First-principles data

Task: estimate the rev-vdW-DF2 result for Al2SeS [P-6m2].
Answer: electron effective mass m* 0.51 mₑ

Q: What does LDA (VWN) give for rhombohedral La2GeBr2 [R-3m] (with the lattice vectors of La2GeI2)?
A: The electron effective mass m* is 0.46 mₑ.

Task: estimate the PBEsol result for rhombohedral SrMgSe2 [R-3m] (-2.25% (0001) biaxial strain, out-of-plane dimension fixed).
Answer: strain-induced change in total energy 10.54 meV per atom and average in-plane normal stress (+ tensile, − compressive) -3.113 GPa

Q: What does PBEsol give for monoclinic La4O3S3 [P2/m] (under 3 GPa)?
A: The longest center-to-vertex distance in the S coordination polyhedron is 2.969 Å and the volumetric strain is -3.809 %.

Task: estimate the PBE result for Ti2CSi [Pmmn].
Answer: formation energy from the elements -0.6 eV/atom

Task: estimate the PBEsol+D3 result for Tl2Al2SSe3 [P3m1] (-2.4% uniaxial strain along [1-100], other dimensions held).
Answer: calculated electronic band gap 0.6 eV

Task: estimate the r2SCAN result for orthorhombic alumina [Pna21] (+2% isotropic strain within the (001) plane).
Answer: lattice parameter a 4.933 Å, b-axis lattice constant 8.478 Å, unit-cell parameter c 8.817 Å, theoretical density 3.673 g/cm³, average nearest-neighbor distance 1.810 Å and smallest first-neighbour distance of oxygen 1.756 Å
Experimentally, Al2O3 (Pna21) has a = 4.844, b = 8.33, c = 8.955 Å (diffraction, on the paper's own axes). Experimentally, unstrained Al2O3 (κ, Pna21) has a density of 3.72 g/cm³.

Task: estimate the r2SCAN result for cubic PtAg4 [Im-3m].
Answer: formation energy from the elements 0.4 eV/atom

Q: What does PBE+D3(BJ) give for ScSb3Se3Te3 [R3m]?
A: The formation energy from the elements is -0.5 eV/atom.

Q: What does GLLB-SC give for Cd2Zn2Se3Te [Pmm2] (remark: doubtful)?
A: The direction-averaged hole mass mh (harmonic mean) is 0.242 mₑ.

Q: What does r2SCAN give for orthorhombic HfNb3O8 [C222] (with the lattice vectors of HfTi3O8)?
A: The electronic density of states near the Fermi level (within about 0.4 eV) is 0.671 states/eV per atom.

Task: estimate the PET-OMat-S+D3(BJ) (machine-learned potential) result for β-indium monoselenide.
Answer: stiffness matrix element C44 9.30 GPa and ν (Hill average) 0.281

Q: What does r2SCAN give for triclinic nickel tantalate [P-1]?
A: The net spin moment is 0.2 μB per atom.

Task: estimate the PBE result for tetragonal Ag3Cu3N2 [P-4m2] (ε_[110] = -0.75%, uniaxial).
Answer: lattice parameter a 4.089 Å, unit-cell parameter c 8.163 Å, theoretical density 6.598 g/cm³, average nearest-neighbor distance 2.007 Å, smallest first-neighbour distance of copper 1.898 Å and longest center-to-vertex distance in the Cu coordination polyhedron 2.044 Å

Task: estimate the PBEsol result for LaYCr2O6 [R3] (+2% uniaxial strain along [0001]).
Answer: calculated direct band gap 1.379 eV

Task: estimate the PBE result for an isolated sheet of MnFeTe2 (uniaxial strain of -2% in the sheet plane, transverse to the shortest primitive vector).
Answer: net spin moment 0.9 μB per atom

Task: estimate the optB88-vdW result for tetragonal Ti2CS2 [I4/mmm] (-1% isotropic strain within the (001) plane).
Answer: strain-induced change in total energy 3.582 meV per atom and average in-plane normal stress (+ tensile, − compressive) -3.424 GPa

Task: estimate the PBEsol result for YSc4BN6 [P4mm].
Answer: formation energy from the elements -1.4 eV/atom

Q: What does PBE+SOC give for orthorhombic CaHgAsI [Pmm2]?
A: The formation energy from the elements is -0.8 eV/atom.

Q: What does PBEsol give for monoclinic MnZnS2 [Cm] (remark: doubtful)?
A: The electron effective mass m* is 1.18 mₑ.

Q: What does r2SCAN give for cubic vanadium monohydride [Fm-3m] (with the lattice vectors of NiH)?
A: The electronic density of states near the Fermi level (within about 0.2 eV) is 0.659 states/eV per atom and the average vF is 3.574 10⁵ m/s.

Task: estimate the PBEsol result for Sr2AlNbO6 [P4/mmm] (-2% biaxial strain in the (100) plane).
Answer: strain-induced change in total energy 12.09 meV per atom and average in-plane normal stress (+ tensile, − compressive) -8.230 GPa

Task: estimate the PET-OMat-S (machine-learned potential) result for hcp Cu [P63/mmc] (+2.4% biaxial strain in the (11-20) plane, other dimensions held) (remark: without LO-TO splitting).
Answer: ω_max(Γ) 213 cm⁻¹

Q: What does GFN1-xTB (tight binding) give for Ga3AlP4 [Pmm2] (-2% uniaxial strain along [001])?
A: The strain-induced change in total energy is 1.876 meV per atom and the uniaxial stress (tension positive) is -1.343 GPa.

Q: What does PBE+D3(BJ) give for monoclinic Ga4PAs3 [Pm]?
A: The formation energy from the elements is -0.3 eV/atom.

Task: estimate the PET-OMat-S (machine-learned potential) result for tetragonal YNi2Si2 [I4/mmm] (+2% [001] uniaxial strain, lateral dimensions fixed).
Answer: strain-induced change in total energy 3.812 meV per atom and uniaxial stress (tension positive) 4.099 GPa

Q: What does PBE give for AlSb [F-43m] (-1.2% biaxial strain in the (001) plane)?
A: The volume per atom is 30 Å^3/atom.
When unstrained AlSb (F-43m) is measured, the volume is 28.86 Å³/atom (diffraction).

Task: estimate the PBE result for orthorhombic WMo [Cmme] (under 6 GPa).
Answer: electronic density of states near the Fermi level (within about 0.2 eV) 0.546 states/eV per atom and average vF 7.492 10⁵ m/s

Q: What does PBEsol give for ε-FeSi [P213] (-0.8% uniaxial strain along [111])?
A: The strain-induced change in total energy is 0.898 meV per atom and the uniaxial stress (tension positive) is -3.277 GPa.

Task: estimate the SevenNet-0 (machine-learned potential) result for orthorhombic PdNi3 [Pmmm].
Answer: bulk modulus B 203 GPa

Q: What does SevenNet-l3i5 (machine-learned potential) give for orthorhombic MgLaLuGe2 [Cmmm]?
A: The minimum optical phonon frequency ω_min at the Γ point (imaginary modes negative) is 54.52 cm⁻¹.

Task: estimate the PBEsol result for zinc-blende niobium nitride [F-43m].
Answer: volume per atom 13 Å^3/atom
As measured, NbN (Fm-3m) has a volume of 10.57 Å³/atom (diffraction).